Computed values

zinc-blende beryllium sulphide (F-43m, cubic), -1% biaxial strain in the (111) plane | DD-r2SCANH | theoretical band gap 4.61 eV; vs measured: unstrained BeS (F-43m): band gap 5.5 eV
ZnCdTi4O10 (Amm2) | SevenNet-0 (machine-learned potential) | volume 14.4 Å³ per atom
A15 tungsten | TM | theoretical band gap 0.00 eV; vs measured: band gap 0 eV (β, a metal, no gap)
orthorhombic PdNi3 (Fmmm, orthorhombic) | r2SCAN meta-GGA | magnetic moment 0.68 μB per atom; vs measured: Ni0.75Pd0.25 (alloy, Fm-3m): saturation moment per atom 0.59 μB
tetragonal NbAlPb2O6 (I4/m, tetragonal) | DFT (PBEsol) | density 8.741 g/cm³ | mean distance to the nearest neighbour 2.094 Å | lattice constant a 5.532 Å | lattice constant c 7.825 Å | mean distance from the Pb site to its 12 nearest neighbours 2.767 Å
trigonal Ga3InTe3S (P3m1, trigonal) | r2SCAN+D3(BJ) | hole mass (harmonic mean over directions) 0.261 m_e
rhombohedral CaSb2SnO6 (R3, rhombohedral) | MACE-MPA-0 (machine-learned potential) | bulk modulus 42 GPa
trigonal BiBaSbO6 (P312, trigonal), on the lattice of BaBiAsO6 | DFT (PBEsol) (remark: without LO-TO splitting) | highest zone-center phonon 653 cm⁻¹
InGa2As3 (Cmc21) | DFT (PBEsol) (remark: without LO-TO splitting) | highest zone-center phonon 261 cm⁻¹
1T-hafnium disulphide | DSH | theoretical band gap 1.91 eV; vs measured: band gap 1.96 eV (indirect)
Au2S (Pn-3m), at 4 GPa | M05-2X | theoretical smallest direct gap 5.130 eV
CdIr2Sn2 (P-3m1), +3% biaxial strain in the (0001) plane, other dimensions held | HISS | theoretical band gap 0.00 eV